[sX-LDA] strontium arsenide (Sr3As2) (Immm, no. 71), (010) slab, 11.9 Å film: computed smallest direct gap = 0.483 eV
[HISS+SOC] barium magnesium fluoride (BaMgF4) (Cmcm, no. 63): computed smallest direct gap = 10.35 eV; vs measured: BaMgF4 (Cmc21): optical gap 9.5 eV (absorption onset from transmission and excitation spectra)